Calculated properties

Crystal & Symmetry & System & Method & Remark & Result & expt. \\
\hline
UCuSb2 & P4/nmm & - & PBEsol & - & enthalpy of formation -0.18 eV per atom & - \\
Al₃Y₃AgCuZn & P6̄, No. 174 & - & r2SCAN & - & V/N 20.1 Å³ per atom & - \\
Sr4AgCu3 & Pmm2 & - & BEEF-vdW & - & enthalpy of formation -0.18 eV per atom & - \\
SnPt2S2Se4 & P-3m1 & - & MS0 & doubtful: it includes the strain energy of another functional's geometry & enthalpy of formation -0.41 eV per atom & - \\
Sc4CdCu2Zn & R-3m & +0.75% biaxial strain in the (0001) plane & r2SCAN+D3(BJ)-ATM & - & V/N 18.5 Å³ per atom & - \\
Cd₂TaN₃ & C2/m, No. 12 & under uniaxial strain of +0.8% in the [100] direction & M05 & - & calculated band gap Eg 2.77 eV & - \\
Eu₂HgSeTe₂ & I4/mmm, No. 139 & - & AM05+U+SOC & - & average DOS within approximately ±0.2 eV of the Fermi level 0.533 states/eV per atom; max. atomic spin moment ms 6.679 Bohr magnetons; max. abs. orbital moment on a single atom 0.041 Bohr magnetons & - \\
Pb₂HfZrO₆ & Fm3̄m, No. 225 & - & rSCAN & doubtful: it includes the strain energy of another functional's geometry & enthalpy of formation -2.78 eV per atom & - \\
PtPdZnGa & P4mm, No. 99 & - & PET-OMAD-S (machine-learned potential) & - & C44 61.84 GPa; Poisson's ratio (Hill) 0.367; longitudinal sound velocity vl (polycrystalline) 4.223 km/s; polycrystalline transverse sound velocity 1.933 km/s; elastic-constant Debye temperature TD 268.5 K & - \\
As₂TeO₆ & Cmce, No. 64 & - & PBEsol & - & V/N 13.8 Å³ per atom & - \\
Sr₂CuPd₃P₄ & P4̄m2, No. 115 & -3% (001) biaxial strain & MS1 & - & calculated band gap Eg 0.00 eV & - \\
NaBSe₂ & I4̄2d, No. 122 & at the lattice parameters of AgBSe₂ & vdW-DF-C09 & - & calculated band gap Eg 2.96 eV & - \\
Hf₄Ta₄MnFe₇ & P4̄3m, No. 215 & - & OFR2 & - & average DOS within approximately ±0.4 eV of the Fermi level 0.591 states/eV per atom; spin polarization ratio near the Fermi energy 58.91 %; max. atomic spin moment ms 0.862 Bohr magnetons & - \\
MgPdAu₆ & I4/mmm, No. 139 & - & EAM (force field) & - & incompressibility 146 GPa & - \\
Ru₃Pt & Imm2, No. 44 & at the lattice parameters of Ru₃Ni & PBEsol & - & incompressibility 480 GPa & - \\
BeMg₃S₂Se₂ & R3m, No. 160 & -2.25% (101̄0) biaxial strain & r2SCAN & - & V/N 22.6 Å³ per atom & - \\
Mn₆FeGaN₂ & Fm3̄m, No. 225 & - & PBEsol+DMFT & - & maximum long-time d-shell magnetic moment in the paramagnetic phase 1.678 Bohr magnetons; maximum equal-time d-shell moment 2.402 Bohr magnetons; quasiparticle mass enhancement 2.396 & - \\
ScSb₃Se₄Te₂ & Cm, No. 8 & under uniaxial strain of -3% in the [010] direction & GW (G0W0@r2SCAN) & - & calculated band gap Eg 0.99 eV & - \\
Cr₄Mo₃ & C2/m, No. 12 & - & PET-OMat-S (machine-learned potential) & - & min. optical phonon freq. at Γ (imag. as negative) 179.8 cm-1 & - \\
HgZn2S2Se & P3m1 & - & PBEsol & - & isotropic shear modulus μ (Hill approximation) 23.30 GPa; modulus of elasticity (Hill average) 62.44 GPa; C11 96.84 GPa; C12 44.28 GPa; C13 45.33 GPa; C33 126.4 GPa & - \\
stannite CZGSe & - & 0.5 GPa & PBEsol & - & V/N 21.3 Å³ per atom & Cu2ZnGeSe4 (I-42m) at ambient pressure: volume = 21.73 Å³/atom (diffraction) \\
Mg₃MnO₄ & Cmmm, No. 65 & - & HSE06 & not the ground state; doubtful: it includes the strain energy of another functional's geometry & enthalpy of formation -2.55 eV per atom & - \\
Ti5Fe4Ni & P4/mmm & - & SevenNet-0 (machine-learned potential) & - & min. optical phonon freq. at Γ (imag. as negative) 44.24 cm-1 & - \\
Hg3Sn2Se2Te3 & C2/m & - & PBEsol & - & V/N 26.6 Å³ per atom & - \\
Pd₁₂AuPb₃ & P4/mmm, No. 123 & - & AM05 & - & calculated band gap Eg 0.00 eV & - \\
Y₄GaInN₆ & C2/m, No. 12 & - & r2SCAN & - & enthalpy of formation -1.29 eV per atom & - \\
HfSnPt₂S₈ & C2/m, No. 12 & ordered C2/m structure with 67% unlike-atom pairs & PBEsol & - & V/N 21.0 Å³ per atom & - \\
CuGeF₄ & C2/c, No. 15 & - & PBEsol & - & density ρ 4.499 g/cc; avg. NN distance rNN 1.945 Å; cell parameter a 7.107 Å; length of lattice vector b 11.17 Å; c-axis lattice parameter 5.088 Å; conventional-cell β 129.1 degrees & - \\
Na₂BiFeO₄ & P2/m, No. 10 & - & r2SCAN & - & max. atomic spin moment ms 4.026 Bohr magnetons & - \\
TaNb₃W₂Mo₆ & Immm, No. 71 & 9 GPa & PBEsol & - & V/N 15.5 Å³ per atom & - \\
VSnS₃Se & Ima2, No. 46 & +2% (001) biaxial strain & r2SCAN & - & average DOS within approximately ±0.4 eV of the Fermi level 0.453 states/eV per atom; spin polarization ratio near the Fermi energy 63.30 %; max. atomic spin moment ms 1.264 Bohr magnetons; elastic strain energy 4.433 meV/atom; ⟨σ∥⟩ (tension positive) 1.568 GPa & - \\
Mg2VO3 & Immm & - & HSE06 & - & calculated band gap Eg 3.32 eV & - \\